Task: estimate the HISS+SOC result for tetragonal VIr (space group P4/mmm) (at the lattice parameters of VNi).
Answer: calculated band gap 0.0 eV

Q: What does TASK give for NaC2Se2 (space group C2/m)?
A: The calculated band gap is 1.4 eV.

Q: What does HSEsol give for rhombohedral PdAl (space group R-3m)?
A: The calculated band gap is 0.0 eV.

Task: estimate the r2SCAN+SOC result for tetragonal RuPtAl<sub>2</sub> (space group P4/mmm).
Answer: calculated band gap 0.0 eV

Q: What does r²SCAN give for SnGe4Se4Te (space group R3m) (-0.75% biaxial strain in the (0001) plane) (remark: doubtful: the gap is so narrow that the bands may be crossed or inverted)?
A: The calculated band gap is 0.1 eV.

Task: estimate the WC result for tetragonal Zr<sub>4</sub>AuGe (space group I422).
Answer: calculated band gap 0.0 eV

Q: What does r²SCAN give for tetragonal WCo<sub>3</sub>AlCu (space group I4/mmm)?
A: The calculated band gap is 0.0 eV.

Q: What does r²SCAN give for tetragonal Ta<sub>2</sub>Nb<sub>2</sub>NiPd (space group P4mm)?
A: The calculated band gap is 0.0 eV.

Task: estimate the r²SCAN result for orthorhombic Sn<sub>2</sub>Ge<sub>5</sub>C (space group Cmm2) ((100)-plane biaxial strain: +0.8%).
Answer: calculated band gap 0.0 eV

Task: estimate the HSE result for monoclinic CrWPt<sub>2</sub> (space group C2/m).
Answer: calculated band gap 0.0 eV

Q: What does r2SCAN+D3(BJ) give for monoclinic Mo<sub>2</sub>ReSSe<sub>5</sub> (space group Cm) ((001)-plane biaxial strain: -2.4%)?
A: The calculated band gap is 0.0 eV.

Task: estimate the r²SCAN result for tetragonal PdNi<sub>2</sub>Al (space group P4/mmm).
Answer: calculated band gap 0.0 eV

Task: estimate the HSE12s result for Si (space group Ia-3).
Answer: calculated band gap 0.0 eV
In experiments on Si (Ia-3), the band gap is 0.03 eV (BC8, direct).

Q: What does r²SCAN give for monoclinic In<sub>3</sub>AlN<sub>3</sub>As (space group Cm) (at the lattice parameters of In<sub>3</sub>AlN<sub>3</sub>P)?
A: The calculated band gap is 0.3 eV.

Task: estimate the HLE17 result for trigonal TeAsBr (space group P3m1).
Answer: calculated band gap 1.3 eV

Task: estimate the HSE result for Ag2HfP2 (space group P-3m1) (remark: doubtful).
Answer: calculated band gap 0.3 eV

Task: estimate the revM11 result for monoclinic In<sub>3</sub>GaN<sub>2</sub>As<sub>2</sub> (space group Cm) ((010)-plane biaxial strain: +1%).
Answer: calculated band gap 4.0 eV

Task: estimate the revPBE0 result for stannite-type Cu<sub>2</sub>CdSnTe<sub>4</sub> (under uniaxial strain of +0.8% in the [001] direction).
Answer: calculated band gap 1.4 eV

Q: What does HSE give for tetragonal MgZn<sub>4</sub>S<sub>3</sub>Te<sub>2</sub> (space group I-4m2) (at the lattice parameters of MgCd<sub>4</sub>S<sub>3</sub>Te<sub>2</sub>)?
A: The calculated band gap is 1.7 eV.

Task: estimate the GW (G0W0@HSE06) result for KMgP (space group P4/nmm).
Answer: calculated band gap 3.0 eV

Q: What does r2SCAN+SOC give for monoclinic WTiSiGe<sub>3</sub> (space group C2)?
A: The calculated band gap is 0.0 eV.

Task: estimate the B3LYP result for orthorhombic In<sub>2</sub>AlP<sub>3</sub> (space group Imm2).
Answer: calculated band gap 2.4 eV

Q: What does r2SCANh give for orthorhombic InAl<sub>3</sub>P<sub>2</sub>Sb<sub>2</sub> (space group Cmm2)?
A: The calculated band gap is 1.3 eV.

Task: estimate the evGW@r2SCAN result for tetragonal Ba<sub>2</sub>InO<sub>3</sub>F (space group P4/nmm).
Answer: calculated band gap 4.2 eV
As measured, it has a band gap of 4.28 eV (powder, diffuse reflectance).

Task: estimate the HSE result for tetragonal Ag<sub>8</sub>Ga (space group I4/mmm).
Answer: calculated band gap 0.0 eV

Task: estimate the r²SCAN result for orthorhombic LiNaNb<sub>2</sub>O<sub>6</sub> (space group Pmm2).
Answer: calculated band gap 2.4 eV

Task: estimate the GW (G0W0@r2SCAN) result for trigonal lithium hexafluorobismuthate (space group P312).
Answer: calculated band gap 6.7 eV

Task: estimate the AM05 result for hexagonal CeCuGe (space group P6<sub>3</sub>/mmc).
Answer: calculated band gap 0.0 eV

Task: estimate the r2SCAN+rVV10 result for trigonal TaPt<sub>2</sub>S<sub>3</sub>Se<sub>3</sub> (space group P3m1) (uniaxial strain ∥ [1-100]: -2.4%, transverse dimensions constant).
Answer: calculated band gap 0.0 eV

Task: estimate the GGA-PBEsol result for PtCd3 (space group P4/mmm) (on the lattice of PtAu3).
Answer: calculated band gap 0.0 eV

Q: What does HSE give for rhombohedral ZrSi<sub>3</sub>C<sub>4</sub> (space group R3m)?
A: The calculated band gap is 1.7 eV.

Q: What does HISS give for tetragonal Sc<sub>2</sub>IrPd (space group P4/mmm)?
A: The calculated band gap is 0.0 eV.